Calculations on NbVZrN₃ (P3m1) with GGA-PBEsol yield a volume of 10.2 Å³ per atom.

With TPSS, we obtain for fluorite-type platinum dialuminide (uniaxially strained by -1.2% along [111]) a volume of 17.3 Å³ per atom. In the lab, unstrained PtAl2 (Fm-3m) shows a volume of 17.20 Å³/atom (diffraction).

Calculations on AlIn₂N₂As (P3m1) with optB86b-vdW yield a volume of 17.7 Å³ per atom.

With BEEF-vdW, we obtain for Pd2Au2Al (I4/mmm) a volume of 16.4 Å³ per atom.

Calculations on GeSiC (Imm2) (uniaxially strained by -3% along [100]) with optB88-vdW yield a volume of 14.4 Å³ per atom.

With GGA-PBEsol, we obtain for Sn₄Sr₄As₃P (Cm) a volume of 27.8 Å³ per atom.

With GGA-PBEsol, we obtain for CaKI₂Br (P1) (+1% isotropic strain within the (001) plane) a volume of 41.1 Å³ per atom.

Calculations on In₃Lu₆PN₂ (C2/m) with PET-OMat-S (machine-learned potential) yield a volume of 21.2 Å³ per atom.

Calculations on α-stannous oxide (P4/nmm) with LDA yield a volume of 16.4 Å³ per atom. Experimentally, it has a volume of 17.48 Å³/atom (diffraction).

Calculations on 3R-tantalum diselenide (R3m) (under 2 GPa pressure) with r2SCAN+D3(BJ) yield a volume of 21.2 Å³ per atom. Experimentally, TaSe2 (P63/mmc) at ambient pressure has a volume of 21.67 Å³/atom (diffraction).

With r²SCAN, we obtain for Al₃Cu₂Ca (P6/mmm) a volume of 16.9 Å³ per atom.

With BLYP, we obtain for BaCuSi (P63/mmc) a volume of 27.1 Å³ per atom.

Calculations on MoTiW₂Te₈ (P6̄m2) with r2SCAN+rVV10 yield a volume of 26.2 Å³ per atom.

With r²SCAN, we obtain for SrLaPt2Zn2 (P-3m1) a volume of 23.1 Å³ per atom.

With HSE06, we obtain for Sc6Sn2SiTe3 (C2/m) (at 1 GPa) a volume of 24.4 Å³ per atom.

With r²SCAN, we obtain for Zn₂Sn₂SSe₃ (R3m) a volume of 28.7 Å³ per atom.

With SCAN+rVV10, we obtain for Al₄N₂PAs (I4̄) a volume of 14.9 Å³ per atom.

With MACE-MPA-0 (machine-learned potential), we obtain for SrZrO3 (R-3c) a volume of 14.4 Å³ per atom. When SrZrO3 (Pnma) is measured, the volume is 13.79 Å³/atom (diffraction).

With PET-OMAD-S (machine-learned potential), we obtain for InZrSc₂ (P4/mmm) (-1% isotropic strain within the (001) plane) (remark: doubtful: it relaxed to a cell whose proportions differ from the given one's by over 8%) a volume of 22.1 Å³ per atom.

With WC, we obtain for ZnIn (C2/m) a volume of 20.1 Å³ per atom.

With optPBE-vdW, we obtain for AlCuRuPt (P4₂/mmc) a volume of 13.8 Å³ per atom.

Calculations on Nb6AlBi (Pm-3) with vdW-DF3-opt1 yield a volume of 18.1 Å³ per atom.

With LC-ωPBE, we obtain for GaBP₂ (P4̄m2) (under 2 GPa pressure) a volume of 14.9 Å³ per atom.

Calculations on calcium hexafluorotitanate (R3̄) with r²SCAN yield a volume of 17.5 Å³ per atom. In the lab, CaTiF6 (R-3m) shows a volume of 16.99 Å³/atom (diffraction).

With GGA-PBEsol, we obtain for LuY₂Mg₃ (P4/mmm) a volume of 26.0 Å³ per atom.

With HSE06, we obtain for LaPdAs (F-43m) a volume of 23.8 Å³ per atom.

Calculations on Si₅C₃ (Amm2) (under 16 GPa pressure) with TM yield a volume of 11.0 Å³ per atom.

Calculations on MgBa₅S₆ (C2/m) with r2SCAN+D3(BJ)-ATM yield a volume of 30.1 Å³ per atom.

Calculations on Mo₂TiSb (P4₂/mmc) with HSE06 yield a volume of 16.3 Å³ per atom.

Calculations on Cs3RbSe2 (P-4m2) with r2SCAN+D3(BJ) yield a volume of 47.5 Å³ per atom.

Calculations on Mg6TeS5 (Cm) with GGA-PBEsol yield a volume of 24.1 Å³ per atom.

With r2SCAN+rVV10, we obtain for GaPtLi (P6₃/mmc) a volume of 14.4 Å³ per atom.